When the Pt-Sn compound PtSn4 in Ccce (sheared by +1.5% between the [010] and [001] axes) is calculated with TM, the computed E_gap is 0.00 eV. Experimentally, unstrained PtSn4 (orthorhombic PtSn4 type, Ccce) has a band gap of 0 eV (metallic, no gap).
We ran DFT (r2SCAN) on Li2HPS4 in P1 and found that its formation energy per atom is -0.79 eV atom⁻¹.
When BeMnS2 (beryllium manganese sulfide) in I-42d (external pressure of 1.5 GPa) is calculated with DFT (PBEsol), the computed minimum direct energy gap is 1.650 eV.
When the Pt-Ni-Cu compound Pt3Ni4Cu in I4/mmm is calculated with DFT (PBEsol), the G_VRH is 91.76 GPa, the VRH Young's modulus is 243.4 GPa, the C11 is 328.0 GPa, the C12 is 201.5 GPa, the C13 is 194.4 GPa and the C33 is 278.4 GPa.
We ran AM05 on NiAs-type PtSb and found that its average volume per atom is 20.5 Å³/atom. Experimentally, it has a volume of 20.20 Å³/atom (diffraction).
We ran hybrid DFT (HSE06) on NbMo2CrN2 in P4mm (+3% biaxial strain in the (001) plane) (remark: doubtful) and found that its largest local spin magnetic moment μ_spin is 2.974 μ_B.
We ran MACE-MPA-0 (machine-learned potential) on BaLaNS in Pca21 (remark: without LO-TO splitting) and found that its highest phonon wavenumber at q = 0 (without LO–TO splitting) is 460 1/cm.
When C10H10O4S2 in P-1 is calculated with rVV10 (remark: doubtful), the electron effective mass m* is 2.36 m₀.
When AuAl2S3I in Cm is calculated with DFT (PBEsol), the hole eff. mass (directional harmonic avg.) is 1.278 m₀.
We ran rSCAN on RbHg2InTe4 in I222 (remark: doubtful: it includes the strain energy of another functional's geometry) and found that its formation energy per atom is -0.54 eV atom⁻¹.
When C4H4Cl2HgN2O in P21/c (external pressure of 1.5 GPa) is calculated with HSE06+D3, the computed minimum direct energy gap is 4.294 eV.
When the La-Au-Bi compound La3Au3Bi4 in I-43d is calculated with DFT (r2SCAN), the formation energy per atom is -0.95 eV atom⁻¹.
When C7F5N in Pc is calculated with HSE06+D3, the computed E_gap is 4.86 eV.
We ran DFT (PBEsol) on Sc2BiSe (scandium bismuth selenide) in Pmmn and found that its bulk modulus K is 75 GPa.
When the Co-Ga compound Co3Ga in Fm-3m is calculated with DFT (r2SCAN), the length of lattice vector a is 5.673 Å, the crystallographic density Dx is 8.967 g cm⁻³ and the avg. NN distance rNN is 2.457 Å.
When YRu2GaC (yttrium ruthenium gallium carbide) in Cmcm is calculated with vdW-DF2, the DOS near EF (about ±0.2 eV) is 0.836 states/eV per atom.
We ran hybrid DFT (HSE06) on Sr6In2O (strontium indium oxide) in Fm-3m (under uniaxial strain of +1% in the [111] direction, other dimensions fixed) and found that its DOS near EF (about ±0.2 eV) is 1.010 states/eV per atom, its elastic strain energy is 0.587 meV per atom and its uniaxial stress (+ tensile, − compressive) is 0.565 GPa.
We ran DFT (LDA) on the Cd-Hf-Pd compound CdHfPd2 in Fm-3m and found that its average volume per atom is 16.4 Å³/atom.
We ran DFT (LDA) on WTa3Te8 (tungsten tantalum telluride) in P-6m2 (remark: doubtful: it includes the strain energy of another functional's geometry) and found that its formation energy per atom is -0.26 eV atom⁻¹.
When FeBiO4 (iron bismuth oxide) in I41/a (external pressure of 1.5 GPa) is calculated with DFT (LDA), the DOS near EF (about ±0.4 eV) is 0.323 states/eV per atom, the DOS spin polarization near EF is 76.30 % and the largest local spin magnetic moment μ_spin is 2.575 μ_B.
When HfTi2VO8 (hafnium titanium vanadium oxide) in C222 (+0.8% biaxial strain parallel to (100)) is calculated with DFT (LDA), the magnetization M is 0.08 Bohr magnetons per atom.
When ScPt2Al in Fm-3m is calculated with RPA@r²SCAN, the formation energy per atom is -1.15 eV atom⁻¹.
We ran hybrid DFT (HSE06) on In4SiS3 in P2/c and found that its DOS near EF (about ±0.4 eV) is 0.204 states/eV per atom.
We ran DFT (LDA) on Cd3BeSeTe3 in P3m1 and found that its computed E_gap is 0.46 eV.